First-principles data

Calculations on Mg2PbZnTe4 in Pm with r2SCAN yield a strong-absorption edge at α = 10 × 10⁴ cm⁻¹ of 2.250 eV, a reflectivity at 589 nm of 31.02 %, a RI at 589 nm of 3.487, an extinction coefficient k at 589 nm of 0.297, a RI at 193 nm of 1.517 and an extinction coefficient k at 193 nm of 2.169.

Calculations on Ir4Au5Ni in P4/mmm with r2SCAN yield an electronic density of states near the Fermi level (within about 0.2 eV) of 1.024 states/eV per atom, a spin polarization P close to the Fermi level of -35.49 % and a largest on-site spin moment of 0.892 μB.

With rMS-RPBEl, we obtain for PtAuSb2 in P-3m1 an electronic density of states near the Fermi level (within about 0.2 eV) of 0.434 states/eV per atom and a Fermi velocity averaged over the Fermi surface of 6.756 10⁵ m/s.

Calculations on IrCo4Al5 in P4/mmm with r2SCAN yield a ΔH_f of -0.64 eV atom⁻¹.

Calculations on Ga2Al3P5 in Cm with N12 yield a strong-absorption edge at α = 10 × 10⁴ cm⁻¹ of 3.140 eV, a reflectivity at 589 nm of 28.95 %, a RI at 589 nm of 3.330, an extinction coefficient k at 589 nm of 0.000, a RI at 193 nm of 1.303 and an extinction coefficient k at 193 nm of 2.819.

Calculations on SrGa2 (strontium digallide) in P6/mmm with PBEsol yield an electronic density of states near the Fermi level (within about 0.2 eV) of 0.440 states/eV per atom and a Fermi velocity averaged over the Fermi surface of 5.601 10⁵ m/s.

With PET-OMat-S (machine-learned potential), we obtain for Sn7SSe5Te in R3m (remark: without LO-TO splitting) a maximum zone-center phonon frequency (no LO-TO splitting) of 192 cm-1.

Calculations on CoNiCu3 in Cm (+1.8% shear strain between [001] and [010]) with PBEsol yield an electronic density of states near the Fermi level (within about 0.4 eV) of 0.704 states/eV per atom, a spin polarization P close to the Fermi level of -47.76 %, a largest on-site spin moment of 1.639 μB, an energy difference ΔE with respect to the unstrained lattice of 1.287 meV per atom and a σ_shear of 2.084 GPa.

With BEEF-vdW, we obtain for YLuK2F8 in P4/mmm (remark: doubtful: it includes the strain energy of another functional's geometry) a ΔH_f of -3.77 eV atom⁻¹.

With HSE06, we obtain for Ba2MgSeO6 in Fm-3m (+2.4% biaxial strain in the (001) plane, other dimensions held) a computed minimum direct band gap of 2.284 eV and a median of the energy distribution of optical transitions of 10.85 eV.

With SevenNet-0 (machine-learned potential), we obtain for ordered Ba2Au2As0.5P0.5Bi in P-6m2 a lowest q = 0 optical phonon frequency ν_opt (minus sign if imaginary) of 19.93 cm-1.

With r2SCAN+rVV10, we obtain for Ta2Sn3S6Se4 in P3m1 (at 0.5 GPa) a change in cell volume of -1.532 %.

Calculations on MgCdTe2 in P-4m2 with LDA yield a computed band gap E_g of 1.41 eV.

With HLE16, we obtain for C5H4Br2OS2 in C2/c (at 3 GPa) a hole eff. mass (directional harmonic avg.) of 1.124 mₑ.

As measured, NiGe (Pnma) has a volume of 13.40 Å³/atom (diffraction). With PBEsol, we obtain for orthorhombic NiGe in Pnma an atomic volume of 13.1 Å^3/atom.

Calculations on Li2SiWO6 in R3 with PBE0+SOC yield a computed minimum direct band gap of 5.362 eV, a shear modulus (VRH average) of 49.16 GPa, a Young's modulus E in the Hill approximation of 127.9 GPa, a c11 of 306.9 GPa, a c12 of 133.3 GPa and a c13 of 19.20 GPa.

With LDA, we obtain for BaTeBr in Immm (remark: doubtful: it includes the strain energy of another functional's geometry) a ΔH_f of -1.83 eV atom⁻¹.

With optB88-vdW, we obtain for SrAg4Zn in P-6m2 (+3% biaxial strain in the (0001) plane, other dimensions held) an electronic density of states near the Fermi level (within about 0.2 eV) of 0.432 states/eV per atom, an energy difference ΔE with respect to the unstrained lattice of 14.53 meV per atom and an average in-plane stress (tensile positive) of 3.296 GPa.

Calculations on RhLiZnGa in Pm with r2SCAN yield a computed band gap E_g of 0.00 eV.

With PBEsol, we obtain for Co5Fe3 in Cmmm a B_0 of 226 GPa.

With optB86b-vdW, we obtain for ordered Mg0.5Zn0.5La2Ag in R-3m a computed band gap E_g of 0.00 eV.

In experiments on unstrained Nb (Im-3m), the volume is 18.56 Å³/atom (diffraction). Calculations on Nb in Im-3m (-1.6% biaxial strain in the (110) plane) with optB88-vdW yield an atomic volume of 18.2 Å^3/atom.

With r2SCAN, we obtain for PtGe3Ni2Si3 in Amm2 a lattice constant a of 3.843 Å, a lattice constant b of 10.64 Å, a c of 6.588 Å, a ρ of 7.574 g/cc, an average distance from each atom to its closest neighbor of 2.421 Å and a shortest Ni nearest-neighbour distance of 2.398 Å.

Calculations on In3GaSe4 in R3m (+1% biaxial strain in the (0001) plane) with r2SCAN+D3(BJ) yield an energy difference ΔE with respect to the unstrained lattice of 1.509 meV per atom and an average in-plane stress (tensile positive) of 0.897 GPa.

Calculations on VB3 in R-3m (+1.6% uniaxial strain along [1-100], other dimensions held) with PET-MAD-S 1.6 (machine-learned potential) yield an energy difference ΔE with respect to the unstrained lattice of 3.075 meV per atom and a longitudinal stress in uniaxial tension (+) or compression (−) of 7.890 GPa.

Calculations on HfFeIr2Co2Al2 in P-4m2 with SOGGA yield an electronic density of states near the Fermi level (within about 0.2 eV) of 0.681 states/eV per atom, a spin polarization P close to the Fermi level of -33.76 % and a largest on-site spin moment of 2.902 μB.

Calculations on KRuO3 in R-3 (+4.5% biaxial strain in the (0001) plane) with r2SCAN yield an average in-plane stress (tensile positive) of 11.94 GPa.

With EAM (force field), we obtain for FePt6Ni in P4/mmm an atomic volume of 13.9 Å^3/atom.

Calculations on C6H8Tl2O4 in P-1 with r2SCAN+D3(BJ) yield an atomic volume of 10.6 Å^3/atom.

Calculations on HfNb2Si2C5 in P3m1 with LDA yield an electronic density of states near the Fermi level (within about 0.2 eV) of 0.377 states/eV per atom.

Calculations on SnGe3C6 in Imm2 with HSE06 yield a computed band gap E_g of 0.00 eV.

Calculations on Sc3TiSn2N2 in P3m1 (-1.6% biaxial strain in the (0001) plane) with HSE06 yield a computed band gap E_g of 0.00 eV.